Simulation summary

formula  space group  functional  result  measured
lithium titanyl arsenate  Pnma, No. 62  DFT-HSE06  computed min. direct gap 5.36 eV; computed SOC-corrected band gap 5.20 eV  -
Ca₂PaScP₄  P2/m, No. 10  DFT-HSE06  computed min. direct gap 0.81 eV; computed SOC-corrected band gap 0.76 eV; computed min. direct gap (incl. SOC) 0.76 eV  -
Li₆PS₅I  Cc, No. 9  DFT-HSE06  computed min. direct gap 3.42 eV; computed SOC-corrected band gap 3.31 eV; computed min. direct gap (incl. SOC) 3.31 eV  Li6PS5I (F-43m): band gap = 3.91 eV (powder, UV-vis diffuse reflectance)
KV(SO₄)₂  R-3, No. 148  DFT-HSE06  computed min. direct gap 3.49 eV  -
MgFeAs2O7  P21/c  r2SCAN+U  computed min. direct gap 2.04 eV  -
Na₃Y₃MnS₈  R-3m, No. 166  DFT-HSE06  computed min. direct gap 1.44 eV  -
NaVSi₂O₆ pyroxene  -  DFT-HSE06  computed min. direct gap 3.37 eV  -
Gd₂SnAt₂  P-3m1, No. 164  DFT-HSE06  computed min. direct gap 0.29 eV  -